Computed values

At the MACE-MPA-0 (machine-learned potential) level, MnZn5O6 (Cm) (remark: not the ground state) shows an incompressibility of 127 GPa.
At the SevenNet-0 (machine-learned potential) level, ZrTaSi4 (Amm2) shows an incompressibility of 150 GPa.
According to revPBE, rock-salt TiN (Fm-3m) has an incompressibility of 267 GPa. When it is measured, the bulk modulus is 292 GPa.
According to MACE-MPA-0 (machine-learned potential), In4Sb3P (P-43m) has an incompressibility of 44 GPa.
At the DFT (PBEsol) level, α-cristobalite silica (P41212) shows an incompressibility of 24 GPa. In the lab, it shows a bulk modulus of 16.4 GPa (Hill average of Brillouin-scattering elastic constants).
At the MACE-MPA-0 (machine-learned potential) level, Au (Fm-3m) shows an incompressibility of 135 GPa. Measurements on Au (Fm-3m) find a bulk modulus of 166 GPa (approximate).
At the SevenNet-l3i5 (machine-learned potential) level, Ta5Al2C3 (R-3m) shows an incompressibility of 194 GPa.
At the MACE-MPA-0 (machine-learned potential) level, Ru4Pt2NiAl7 (P4mm) shows an incompressibility of 197 GPa.
According to SevenNet-0+D3(BJ) (machine-learned potential), HfZr3O8 (C2/c) has an incompressibility of 163 GPa.
At the SevenNet-0 (machine-learned potential) level, Mn4GaAlC2 (P-6m2) shows an incompressibility of 169 GPa.
At the GFN1-xTB (tight binding) level, Ge7C (R3) shows an incompressibility of 73 GPa.
According to r2SCAN meta-GGA, face-centered cubic nickel has an incompressibility of 219 GPa. Measurements on it find a bulk modulus of 177 GPa (polycrystal, 293 K, soft).
At the PET-OMat-S (machine-learned potential) level, PtCuNi (F-43m) shows an incompressibility of 149 GPa.
At the SevenNet-0 (machine-learned potential) level, wurtzite InN (P63mc) shows an incompressibility of 114 GPa. In experiments on it, the bulk modulus is 139 GPa (wurtzite, X-ray).
At the SevenNet-l3i5 (machine-learned potential) level, CdHg4Se5 (Imm2) shows an incompressibility of 44 GPa.
According to Stillinger-Weber (force field), Hg8S7Se (P3m1) has an incompressibility of 66 GPa.
According to PET-OMat-S (machine-learned potential), Ti3MoSi4 (Pmmm) has an incompressibility of 143 GPa.
At the r2SCAN meta-GGA level, Pt (Fm-3m) shows an incompressibility of 272 GPa. As measured, it has a bulk modulus of 278 GPa (compressibility).
At the PET-OMat-S (machine-learned potential) level, iron (Fm-3m) shows an incompressibility of 109 GPa. Measurements on Fe (Im-3m) find a bulk modulus of 167 GPa (298 K).
At the MACE-MPA-0 (machine-learned potential) level, Ba3HfTi2O9 (Cmm2) shows an incompressibility of 130 GPa.
At the PET-OMat-S (machine-learned potential) level, CoW2Ge3Si3 (I4mm) shows an incompressibility of 175 GPa.
According to PET-MAD-S 1.6 (machine-learned potential), SiC7 (P-43m) has an incompressibility of 361 GPa.
At the DFT (PBEsol) level, Ba3ZrNb2O9 (P-3m1) shows an incompressibility of 178 GPa.
According to DFT (PBEsol), PbSbS2Br (C2/m) has an incompressibility of 32 GPa.